Calculated properties

With LDA, we obtain for polydymite (Ni₃S₄) a volume per atom of 14 Å^3/atom. Experiment gives it a volume of 15.10 Å³/atom (diffraction).

Calculations on Al₇As₄Sb₃ in R3m with MACE-MPA-0+D3(BJ) (machine-learned potential) yield an incompressibility of 73 GPa.

Calculations on Ga₃NO₃ in P6₃/m ((0001)-plane biaxial strain: -0.5%) with PBEsol yield a strain-induced change in total energy of 0.652 meV/atom and a mean in-plane stress (negative in compression) of -1.392 GPa.

Calculations on Zn₄SSeTe₂ in Pm with GLLB-SC yield a direction-averaged hole mass mh (harmonic mean) of 0.231 mₑ.

Calculations on Ni₂GeSi in P2₁/m ((100) in-plane biaxial strain of +1.6%, no out-of-plane cell relaxation) with MACE-MPA-0 (machine-learned potential) yield a strain-induced change in total energy of 5.965 meV/atom and a mean in-plane stress (negative in compression) of 4.444 GPa.

With rSCAN, we obtain for the barium zirconium titanium oxide Ba₃Zr₂TiO₉ in P3̄m1 a volume per atom of 14 Å^3/atom.

Calculations on orthorhombic ZnSb (uniaxially strained by +1% along [100]) with MACE-MPA-0+D3(BJ) (machine-learned potential) yield a lowest zone-centre optic mode frequency (negative when imaginary) of 32.61 cm-1.

Calculations on the aluminum nitride AlN (uniaxially strained by -0.5% along [0001]) with r²SCAN yield an average electron effective mass of 0.31 mₑ.

With PBE, we obtain for the ruthenium nickel germanide RuNi₂Ge in Fm3̄m a formation energy of 0.1 eV/atom.

Calculations on the cadmium telluride CdTe with LAK yield a Poisson's ratio from the Hill-averaged bulk and shear moduli of 0.317, a polycrystalline P-wave velocity of 3.239 km/s, a S-wave velocity of the polycrystalline material of 1.676 km/s and an elastic Debye temperature θD of 167.0 K. Experimentally, it has a Poisson's ratio of 0.41 (zincblende), a longitudinal speed of sound of 3.35 km/s (zincblende), a transverse speed of sound of 1.7 km/s (zincblende, 300 K) and a Debye temperature of 158 K.

Calculations on Cs2TeI6 in Fm-3m (-1% uniaxial strain along [111]) with PBEsol yield a strain-induced change in total energy of 0.277 meV/atom and a uniaxial stress σ (positive in tension) of -0.197 GPa.

Calculations on Al₃As₂Sb in P3m1 with MACE-MPA-0 (machine-learned potential) yield a formation energy of -0.3 eV/atom.

With PBEsol, we obtain for zinc-blende SiGe ((110)-plane biaxial strain: +0.8%) a ρ_calc of 3.890 g/cm3, a ⟨dNN⟩ of 2.404 Å, a shortest Ge nearest-neighbour distance of 2.404 Å, a d_max from Ge to its first coordination shell of 2.413 Å and an out-of-plane strain normal to (110) of -0.360 %.

With PBEsol, we obtain for TiSiO₄ in I4₁md a theoretical direct band gap of 1.507 eV.

Calculations on TiNBr in Cmmm (under an applied pressure of 6 GPa) with revPBE yield a theoretical E_gap of 0.0 eV.

Calculations on the copper zinc gallium sulfide CuZn₂GaS₄ in I4̄2m (uniaxial strain ∥ [001]: +2%, transverse dimensions constant) with PBEsol yield a direction-averaged hole mass mh (harmonic mean) of 0.393 mₑ.

With PBE, we obtain for Pb6SSe5 in C2/m a volume per atom of 30 Å^3/atom.

Calculations on the cadmium zinc sulfide CdZn₂S₃ in R3 ((0001)-plane biaxial strain: -1%) with PBE yield an out-of-plane strain normal to (0001) of 0.684 %.

Calculations on LiSiNO in Pca2₁ with PBEsol yield a lattice constant a of 5.197 Å, a cell length b of 6.368 Å, a length of lattice vector c of 4.750 Å, a ρ_calc of 2.748 g/cm3 and a ⟨dNN⟩ of 1.720 Å. As measured, it has a = 5.199, b = 6.389, c = 4.74 Å (on the paper's own axes).

Calculations on sillimanite (Al₂SiO₅) with rSCAN yield an average electron effective mass of 0.42 mₑ.

Calculations on Ta5V3N8 in Fmm2 with MACE-MPA-0 (machine-learned potential) yield an incompressibility of 318 GPa.

With PBE+D3(BJ), we obtain for the calcium iodide CaI₂ in P6₃mc a volume per atom of 39 Å^3/atom.

With LDA, we obtain for the cadmium tin oxide CdSnO₂ in P4mm (same cell size and shape as ZnSnO₂) a theoretical E_gap of 0.3 eV.

With PBEsol, we obtain for LaRu2Si2 in I4/mmm a theoretical E_gap of 0.0 eV. When LaRu2Si2 (I4/mmm) is measured, the band gap is 0 eV (ThCr2Si2 type, a metal, no gap).